DFT results

| crystal | symmetry | case | experimental value | theory | remark | result |
|---|---|---|---|---|---|---|
| rhombohedral TiTaSi2 | #166 | neutral vacancy on the Ta sublattice (V_Ta), periodic cell with 28 atoms | - | PBE | - | DOS near EF (about ±0.4 eV) 0.619 states/eV per atom |
| orthorhombic IrTiO4 | #65 | neutral H in an interstitial position (H_i), supercell size: 24 atoms, reference: pure elements | - | MACE-MPA-0 (machine-learned potential) | - | formation enthalpy -0.80 eV |
| orthorhombic InSc3N4 | #47 | substitutional Al impurity at the In site (Al_In), on 1 of 4 sublattice sites | - | PET-MAD-S 1.6 (machine-learned potential) | - | energy of substitution -2.46 eV |
| hexagonal MoPI | #186 | - | - | LDA | - | DOS near EF (about ±0.4 eV) 0.399 states/eV per atom |
| hexagonal Sn2RbAsBr2 | #187 | substitutional Te impurity at the Br site (Te_Br), on 1 of 8 sublattice sites | - | PBEsol | doubtful | energy of substitution 1.46 eV |
| (110) tetragonal Al2RhCo surface | #123 | 10.4 Å thick film | - | PBE | - | DOS near EF (about ±0.2 eV) 0.458 states/eV per atom; spin polarization near EF -15.41 %; max. atomic spin moment ms 0.480 μ_B |
| (11-20) rhombohedral AgCo surface | #166 | 5.3 Å thick film | - | PBEsol | - | E_surf 1.47 J m⁻² |
| monoclinic Nb4Na2O11 | #12 | substitutional Cu impurity at the Na site (Cu_Na), on 1 of 4 sublattice sites | undoped Nb4Na2O11 (C2/c): band gap = 3.6 eV (powder) | HSE06 | - | theoretical largest energy gap near the Fermi level 2.551 eV; theoretical energy separation between the highest filled and lowest empty states 2.551 eV |
| FeSi-type RuGe | - | - | - | PBEsol | - | cell volume per atom 14.1 Å³ per atom |
| Li4Si3GeO10 | P1 | - | - | SevenNet-0+D3(BJ) (machine-learned potential) | - | transverse acoustic velocity vT in polycrystalline form 3.896 km/s; Debye temperature from elastic constants 568.6 K |
| (100) orthorhombic TiWO4 surface | #31 | 8.5 Å thick film | - | PBEsol | - | E_surf 1.37 J m⁻² |
| (001) rock-salt NaCl surface | - | 14.0 Å thick film | surface energy = 0.3 J/m² ((001) face, extrapolated to 0 K, cleavage or contact angle) | PBEsol | - | E_surf 0.17 J m⁻² |
| orthorhombic ReMoW2Se8 | #25 | substitutional Cl impurity at the Se site (Cl_Se) (site 1 of 4), on 1 of 16 sublattice sites | - | r²SCAN+D3(BJ) | - | a-axis lattice constant 3.259 Å; b-axis lattice constant 13.03 Å; lattice parameter c 5.710 Å; ⟨d⟩ from the doped site to its 3 NNs 2.503 Å; relative variation of the volume per atom -1.235 % |
| trigonal AlBPN | #156 | - | - | PBE | - | a-axis lattice constant 3.173 Å; lattice parameter c 5.332 Å; density 2.956 g/cc; mean nearest-neighbour distance 1.777 Å; mean nearest-neighbour distance of N 1.605 Å; mean nearest-neighbour distance of P 1.982 Å |
| monoclinic Bi2Sb2SeS3Te2 | #6 | - | - | PBE+D3(BJ) | - | ΔEf -0.27 eV atom⁻¹ |
| orthorhombic BiInNi2 | #31 | - | - | PBEsol | - | DOS near EF (about ±0.2 eV) 0.599 states/eV per atom |